Q: What does PBEsol+D3 give for CuH in P63mc (+2.4% biaxial strain in the (0001) plane, other dimensions held)?
A: The calculated smallest direct gap is 1.495 eV.

Q: What does vdW-DF-cx give for Pb₃SnSe₂Te₂ in R3m?
A: The calculated smallest direct gap is 0.451 eV.

Task: estimate the rev-vdW-DF2 result for Ge4Sb2S7 in R-3m (-1% uniaxial strain along [1-100]).
Answer: calculated smallest direct gap 0.355 eV

Q: What does LDA give for TiSiC₂ in P6₃mc (+1.5% axial strain in the [112̄0] direction)?
A: The calculated smallest direct gap is 1.145 eV.

Task: estimate the SCAN0 result for Mg₃Nb₂Se₈ in C2/m.
Answer: calculated smallest direct gap 3.093 eV

Task: estimate the DD-r2SCANH result for NaGeBiTe3 in P3m1 (-1% uniaxial strain along [0001]).
Answer: calculated smallest direct gap 1.474 eV

Task: estimate the HSE03 result for Ti₂Fe₂Rh₂InAl in P4̄m2 (remark: doubtful).
Answer: calculated smallest direct gap 0.815 eV

Task: estimate the HSE06+D3 result for In₃GaTeSe₂S in P2/m (+1.5% shear deformation between [100] and [010]).
Answer: calculated smallest direct gap 1.191 eV, energy relative to the unstrained cell 0.508 meV/atom and shear stress 0.369 GPa

Q: What does HSE06@PBE give for wurtzite magnesium selenide in P6₃mc (-1.5% axial strain in the [11̄00] direction)?
A: The calculated smallest direct gap is 3.608 eV.
Experimentally, unstrained MgSe (zincblende, F-43m) has a band gap of 4.0 eV.

Q: What does GW (G₀W₀@r2SCAN) give for calcium orthovanadate in C2/m (-2.25% axial strain in the [010] direction)?
A: The calculated smallest direct gap is 6.009 eV.
When unstrained Ca3V2O8 (R3c) is measured, the band gap is 3.55 eV (powder, UV-vis diffuse reflectance).

Q: What does r2SCAN give for ZnPb3S4 in R-3m?
A: The calculated smallest direct gap is 0.800 eV.

Task: estimate the HSE12+SOC result for Pb₃CdTe₄ in R3̄m.
Answer: calculated smallest direct gap 0.581 eV